DFT results

Experiment gives unstrained VMnAs (P4/nmm) a = 3.722, c = 6.483 Å (diffraction).
Task: estimate the DFT (PBEsol) result for vanadium manganese arsenide (VMnAs) in P4/nmm, tetragonal (+2.25% biaxial strain in the (100) plane).
Answer: lattice constant c 6.500 Å

Task: estimate the DFT (PBEsol) result for MnFeCo6 in P4/mmm (-1.2% biaxial strain in the (100) plane).
Answer: lattice constant c 6.842 Å, density 9.513 g/cm³, mean distance to the nearest neighbour 2.407 Å, shortest distance from Fe to its first shell of neighbours 2.434 Å, longest distance from Fe to its first shell of neighbours 2.454 Å and strain normal to the (100) plane 0.027 %